Computed values

Crystal & Space group & Case & Theory & Result & measured \\
\hline
BaIn$_2$GeS$_6$ & P1 & - & r2SCAN+rVV10 & mean atomic volume 25 A^3/atom & - \\
CuNi$_4$O$_8$ & R$\bar{3}$m & element: Li & r2SCAN+U & average Li binding energy at interstitial sites 4.37 eV atom⁻¹; V$_{avg}$ for Li intercalation 4.37 V; relative volume change on filling with lithium 0.8 %; lithium atoms accommodated per host formula unit 1; decomposition energy after filling with lithium (negative if stable) 32 meV per atom & - \\
lanthanum tantalate (LaTaO$_4$) & Cmc2$_1$ & - & PBEsol, at 300 K with vibrations & vibrationally corrected PBEsol equilibrium volume at room temperature 13.58 A^3/atom & volume = 13.70 Å³/atom (diffraction) \\
AcTaO$_4$ & I4$_1$/a & - & HSE06 with spin-orbit coupling & difference between the minimum direct gap and the fundamental gap (HSE06+SOC) 0.02 eV & - \\
Dy2PdHg & Fm-3m & - & GGA-PBE & ΔE$_f$ -0.7 eV atom⁻¹ & - \\
AgCd & P2$_1$3 & NM calculation & r²SCAN & ΔE$_f$ 0.0 eV atom⁻¹ & AgCd (Pm-3m): formation enthalpy = -10.9 kJ/mol (298 K) \\
sodium permanganate (NaMnO$_4$) & I4$_1$/a & - & r²SCAN & mass per unit volume 3.05 g/cm³; cohesive energy of the solid 4.08 eV atom⁻¹ & - \\
FeO & C2/c & - & B3LYP & maximum local magnetic moment 3.38 μ_B; μ_0M_s 0.00 T; lowest energy among non-FM spin configurations, referenced to FM -36 meV per magnetic atom & FeO (Fm-3m): ordered moment = 4.03 μB (for Fe, for the composition Fe₀.₉₉O, at 8 K, by neutron diffraction, on a powder) \\
NH$_2$Cl$_3$ & P2$_1$/m & - & r2SCAN+D4 & net spin moment 0.0 μB per atom & - \\
Ba2TlO & Cmme & - & GGA-PBE & net spin moment 0.0 μB per atom & - \\
Rb$_2$Cr$_3$Te$_2$S$_2$ & Fmm2 & - & r2SCAN+rVV10 & mean atomic volume 28 A^3/atom & - \\
Co6H & C2/m & - & r²SCAN & maximum local magnetic moment 1.84 μ_B; μ_0M_s 1.89 T; magnitude of the spin polarization at the Fermi level 64 %; lowest energy among non-FM spin configurations, referenced to FM 212 meV per magnetic atom & - \\